B2 TiNi (Pm-3m)
functional: r²SCAN
volume: 13.3 Å³/atom
experiment: TiNi (P21/m): volume 13.70 Å³/atom (diffraction)

orthorhombic NaCHN4·H2O (Pmma)
functional: r²SCAN+rVV10
formation energy: -0.42 eV/atom

orthorhombic Ge2LiTe3 (Pnma)
functional: r²SCAN+rVV10
bulk modulus: 29 GPa

Sr2Sb2O7 (Imma)
functional: a search for hops corrected in HSE06 (with a learned potential, which alone relaxed some or all structures)
migration barrier for interstitial Cu along the easiest path, by HSE06: 1.276 eV

Cu12Sb3AsS16 (Amm2)
functional: HSE06
formation energy: -0.32 eV/atom

9R-BaMnO3 (R-3m)
functional: r²SCAN, quasi-harmonic to first order
mean linear thermal expansion at 300 K by r2SCAN: 10.8 10⁻⁶/K
mean linear thermal expansion from 300 to 1000 K by r2SCAN: 12.2 10⁻⁶/K
mean Grüneisen parameter at 300 K by r2SCAN: 1.51
thermal pressure coefficient at 300 K by r2SCAN: 3.79 MPa/K

LaNiBN (P4/nmm), (111) surface, no spin
functional: r²SCAN
work function: 2.50 eV

C3GeTi4 MAX phase, (10-10) facet
functional: r²SCAN
work function: 3.99 eV

rhombohedral tin sesquioxide (R-3)
functional: vdW-DF-cx
magnetic moment: 0.00 μB/atom

kawazulite (Bi2SeTe2)
functional: r²SCAN+rVV10
exfoliation energy: 18.6 meV/Å²

LiU3O8 (Amm2)
functional: HSE06
computed least direct gap: 3.48 eV
density: 8.34 g/cm³
energy above competing phases: 14 meV/atom

NbGeAs (P4/nmm)
functional: r²SCAN
elongation of the equilibrium shape: 1
flatness of the equilibrium shape: 1.298
share of the equilibrium shape on its main form of face: 47 %
mean surface energy of the equilibrium shape: 1.25 J/m²
formation energy of a 5 nm particle: -0.332 eV per atom
sphericity of the equilibrium shape: 0.91

monoclinic C2CsN5 (C2/c)
functional: r²SCAN
bulk modulus: 15 GPa

orthorhombic CaHf4N6 (Cmcm)
functional: r²SCAN
formation energy: -1.88 eV/atom

tetragonal Ge3V5 (I4/mcm)
functional: r²SCAN+rVV10
computed band gap: 0.00 eV
experiment: band gap 0 eV (metallic, no gap)

CaZn7O8 (P3m1)
functional: the study of doping limits (r²SCAN, against HSE06's band edges)
n-type doping limit below the conduction-band bottom: -1.37 eV
p-type doping limit above the valence-band top: 0.30 eV